DFT results

| compound | symmetry | observed | functional | result |
|---|---|---|---|---|
| cubic Ba₂O₆SrU | Fm3̄m | - | DFT (r2SCAN) | ρ 6.53 g/cm^3; E_hull (compound itself excluded from the hull) 74 meV/atom; cohesive energy per atom 6.11 eV atom⁻¹ |
| hexagonal Ga₂La | P6/mmm | formation enthalpy -208 kJ/mol, or -0.717 eV per atom (give or take 0.025, by direct synthesis calorimetry) | DFT-PBEsol | ΔEf -0.72 eV atom⁻¹ |